First-principles data

Ru2MnGe [Fm-3m]
functional: revPBE+D3
cell parameter a: 5.924 Å
lab value: a = 5.985 Å (L21, 298 K)

Mn3O4 [I41/amd]
functional: BEEF-vdW
volume: 11.7 Å3/atom
lab value: volume = 11.21 Å³/atom (diffraction)

NiO4S [Cmcm, orthorhombic]
functional: r2SCAN
cell parameter a: 5.163 Å
lattice parameter b: 7.850 Å
cell parameter along the c axis: 6.293 Å
lab value: a = 5.155, b = 7.842, c = 6.338 Å (diffraction, on the paper's own axes)

perovskite O3TiY
functional: BLYP
formation enthalpy: -3.35 eV/atom

TiBe12 [I4/mmm]
functional: revPBE
formation enthalpy: -0.14 eV/atom

hcp Co [P6_3/mmc, hexagonal]
functional: BLYP
polycrystalline shear modulus G: 85.9 GPa
E (polycrystalline average): 224 GPa
Poisson's ratio of a randomly oriented polycrystal: 0.301
C11: 307 GPa
C12: 149 GPa
C13: 108 GPa
lab value: shear modulus = 75 GPa, Young's modulus = 211 GPa (in tension), Poisson's ratio = 0.31 (hexagonal), C11 = 295 GPa (hexagonal, single crystal, 298 K), C12 = 165 GPa (hcp), C13 = 102.7 GPa

Au2V [Cmcm, orthorhombic]
functional: AM05
V spin magnetic moment ms: 1.60 μ_B

orthoferrite SmFeO3 [Pnma]
functional: r²SCAN+D4
cell parameter a: 5.611 Å
lattice parameter b: 7.675 Å
cell parameter along the c axis: 5.359 Å
lab value: a = 5.591, b = 7.711, c = 5.402 Å (295 K, powder XRD, on the paper's own axes)

S11Ta2Tl4 [P-1, triclinic]
functional: MS2
cell parameter a: 7.930 Å
lattice parameter b: 9.018 Å
cell parameter along the c axis: 13.226 Å
α: 72.60 deg
beta: 89.24 deg
lattice angle γ: 85.05 deg

defect chalcopyrite Ga2Se4Zn
functional: vdW-DF2
volume: 27.1 Å3/atom

claudetite (As2O3) [P2_1/c, monoclinic]
functional: HSE06
cell parameter a: 4.634 Å
lattice parameter b: 14.199 Å
cell parameter along the c axis: 7.020 Å
beta: 127.64 deg
lab value: a = 4.546, b = 13.001 Å (X-ray diffraction, on the paper's own axes)

AlB2-type MgB2 [P6/mmm]
functional: vdW-DF2
cell parameter a: 3.085 Å
cell parameter along the c axis: 3.547 Å
lab value: a = 3.085, c = 3.521 Å (AlB2 type, 298 K)

δ-Ni2Si
functional: r²SCAN+rVV10
incompressibility: 222 GPa
lab value: bulk modulus = 147 GPa (orthorhombic Pbnm, x-ray diffraction)

Magnéli phase O7Ti4
functional: r²SCAN+U
Ti spin magnetic moment ms: 0.61 μ_B

Cs2F6Hf [P-3m1, trigonal]
functional: r²SCAN, corrected for spin-orbit coupling
calculated minimum vertical gap between the valence and conduction bands: 8.22 eV

L12 ScPt3 [Pm-3m]
functional: vdW-DF-cx
volume: 15.5 Å3/atom
lab value: volume = 15.45 Å³/atom (diffraction)